1. BaMgBiH (P3m1): r2SCAN orientationally averaged effective hole mass (harmonic average) 0.591 m0
2. InAlB2N4 (Pmm2): PBEsol cell volume per atom 9.0 Å3/atom
3. TaB4 (P63/mmc): SCAN DOS within ~0.2 eV of E_F 0.237 states/eV per atom
4. Na3ClF2 (P-3m1): SOGGA11 static dielectric constant 9.5
5. Co2Al3 (P-3m1): HISS (remark: without LO-TO splitting) highest Γ-point phonon frequency 390 cm^-1
6. K2Pt3Se4 (Fmmm): BEEF-vdW heat of formation -0.67 eV per atom
7. In3AlP4 (I-42m), (100) biaxial strain, ε_∥ = -2.4%, ε_⊥ = 0: r2SCAN+D3(BJ)-ATM direction-averaged optical dielectric constant 8.693, directionally averaged long-wavelength refractive index 2.948
8. TaCuGeSi (P4/nmm): PBEsol heat of formation -0.31 eV per atom
9. In3Al2As2Sb3 (R3m): SOGGA11 cell volume per atom 30.1 Å3/atom
10. TaTe2H (R3m): r2SCAN+D3(BJ) volumetric mass density 8.866 g/cm3, nearest-neighbor distance averaged over all atoms 2.450 angstrom, a 3.592 angstrom, unit cell dimension c 21.98 angstrom, mean bond length between the Te site and its 6 nearest neighbours 2.828 angstrom
11. Ca2LaAlO (P4/mmm): AM05 DOS within ~0.4 eV of E_F 0.376 states/eV per atom
12. Ti3Zn2Ga (P4/mmm): PBEsol compression modulus 125 GPa
13. RaS2 (C2/c), +1.6% (001) biaxial strain: HSE06 distance from sulfur to the furthest atom in its first coordination sphere 2.108 angstrom, perpendicular strain ε_⊥ along the (001) normal -1.518 %
14. TaMo5 (Cmmm): r2SCAN+SOC DOS within ~0.2 eV of E_F 0.469 states/eV per atom
15. LiBeSb (P4/nmm): PET-MAD-S 1.6 (machine-learned potential) cell volume per atom 16.8 Å3/atom [measured: LiBeSb (P63mc): volume = 16.78 Å³/atom (diffraction)]
16. Ba2CaRuO6 (I4/m): LDA (remark: not the ground state; doubtful: it includes the strain energy of another functional's geometry) heat of formation -2.55 eV per atom
17. Hf2GaP (P63/mmc): PBEsol DOS within ~0.2 eV of E_F 0.353 states/eV per atom, G_Hill 66.09 GPa, Hill-averaged Young's modulus 168.9 GPa, C11 186.9 GPa, C12 92.73 GPa, C13 97.32 GPa
18. BaMg6In2 (P4/mmm): PET-OMat-S (machine-learned potential) compression modulus 32 GPa
19. w-BN (P63mc), +0.5% (11-20) biaxial strain: r2SCAN perpendicular strain ε_⊥ along the (11-20) normal -0.100 %
20. HfTiSi (P4/nmm): PET-OMat-S (machine-learned potential) cell volume per atom 17.3 Å3/atom
21. Si2SO3 (C2): HSE06 calculated VBM–CBM gap 6.15 eV
22. Ta3MoSi2 (Fmm2): PBEsol cell volume per atom 15.4 Å3/atom
23. V2Fe (P-3m1): r2SCAN (remark: without LO-TO splitting) highest Γ-point phonon frequency 318 cm^-1
24. MoAl (Cm), with the lattice vectors of VAl: r2SCAN DOS within ~0.2 eV of E_F 0.624 states/eV per atom, intraband plasma frequency ω_p (isotropic average) 3.088 eV, directionally averaged resistivity–mean free path product 16.11 10⁻¹⁶ Ω m²
25. CdTiN2 (R-3m), with the lattice vectors of CdHfN2: N12-SX calculated VBM–CBM gap 1.69 eV
26. Mg2HgZn2Se5 (I-4m2): PBEsol (remark: doubtful) direction-averaged optical dielectric constant 7.084, directionally averaged long-wavelength refractive index 2.662
27. BaSrZn2Si2 (P-3m1): HSE06 compression modulus 49 GPa
28. Ti2Ru2CN (Imm2): r2SCAN+SOC DOS within ~0.2 eV of E_F 0.575 states/eV per atom
29. LaHAt2 (P63/mmc): rVV10 compression modulus 26 GPa
30. Mo5Pt3 (Cmmm): HSE03 cell volume per atom 15.1 Å3/atom
31. In2Ga2PAs3 (R3m), +1% (10-10) biaxial strain: PBEsol (remark: without LO-TO splitting) highest Γ-point phonon frequency 313 cm^-1
32. KAu2SbSe4 (I-42m), with the lattice vectors of KAg2SbSe4: HSE06 DOS within ~0.2 eV of E_F 0.053 states/eV per atom